CdBeO₂ (I-42d, #122)
functional: N12-SX
computed band gap: 3.0 eV

CoFeCrSi (F-43m, #216)
functional: PBEsol
computed band gap: 0.0 eV

α-rhombohedral boron
functional: HISS
computed band gap: 2.3 eV
expt.: B (phase not stated): band gap 1.55 eV (298 K)

La3ZnIn2 (P4/mmm), +0.75% biaxial strain in the (001) plane
functional: HSE06
computed band gap: 0.0 eV

PbCdAs₂ (I-42d, #122)
functional: LDA
computed band gap: 0.0 eV

AlGa₄N₂As₃ (R3m, #160), +0.5% biaxial strain in the (0001) plane
functional: HSE06
computed band gap: 0.0 eV

Mg3AlGaSe6 (R3m), +3% uniaxial strain along [1-100]
functional: LDA
remark: doubtful: the gap is so narrow that the bands may be crossed or inverted
computed band gap: 0.0 eV

Cs₄I₃F (Pm-3m, #221)
functional: PBE0
computed band gap: 5.8 eV

Ti4ZnInO2 (P-6m2)
functional: HSE06
computed band gap: 0.0 eV

W₂SiGe (Cmmm, #65)
functional: LDA (VWN)
computed band gap: 0.0 eV

BaSr2As2 (P-3m1)
functional: HSE06
remark: doubtful: two programs disagree under PBEsol
computed band gap: 2.1 eV

Al₄In₃P₇ (R3m, #160)
functional: HSE06
computed band gap: 2.0 eV

InSn₂Au₃ (P-6m2, #187)
functional: LDA
computed band gap: 0.0 eV

InGa4P5 (I-4)
functional: HISS+SOC
computed band gap: 2.6 eV

Ni₅V (C2/m, #12)
functional: HSE06
computed band gap: 0.0 eV

Cu₂RbCs₃AsP (Pm, #6)
functional: DSH
computed band gap: 2.1 eV

cubic lithium bismuthide
functional: HSE06
computed band gap: 0.8 eV
expt.: band gap 0.7 eV (thermal gap)

Sc3InN4 (I4/mmm), -2% uniaxial strain along [001]
functional: r²SCAN0
computed band gap: 2.6 eV

SnCaI₄ (C2/m, #12)
functional: HSE06
computed band gap: 2.8 eV

AgRh₂Ge (P4/mmm, #123)
functional: r²SCAN+rVV10
computed band gap: 0.0 eV

GaTi₃B₄ (Pmmm, #47)
functional: r2SCAN
computed band gap: 0.0 eV

wurtzite gallium nitride, +4.5% shear strain between [11-20] and [1-100]
functional: LDA
computed band gap: 2.0 eV
expt.: unstrained GaN (wurtzite, P63mc): band gap 3.42 eV (300 K)

KNa2N9 (C2/m)
functional: DD-r²SCANH
computed band gap: 7.9 eV

CsPSSe₂ (Immm, #71)
functional: r2SCAN
computed band gap: 1.6 eV

RuBaF₆ (R-3m, #166)
functional: HSE06
computed band gap: 2.4 eV

BiTa₂K₃O₉ (P-3m1, #164), +0.75% biaxial strain in the (0001) plane
functional: HISS
computed band gap: 4.1 eV

NbTlOBr₄ (C2, #5), at 4 GPa
functional: r²SCAN+rVV10
computed band gap: 1.0 eV

RuLa₂Ba (R3m, #160)
functional: HSE06
computed band gap: 0.0 eV

wurtzite ZnTe (P63mc), +3.38% shear strain between [1-100] and [11-20]
functional: SCAN+rVV10
computed band gap: 1.6 eV
expt.: ZnTe (P63mc): band gap 2.3 eV (nanostructure, micro-photoluminescence of single nanowires at room temperature)

AlHg₂CuS₄ (I-42m, #121)
functional: HSE06
computed band gap: 1.5 eV

LiTaOsPb (F-43m)
functional: HSE06
computed band gap: 1.3 eV

CdVBr₄ (C2/m, #12)
functional: TASK
computed band gap: 2.1 eV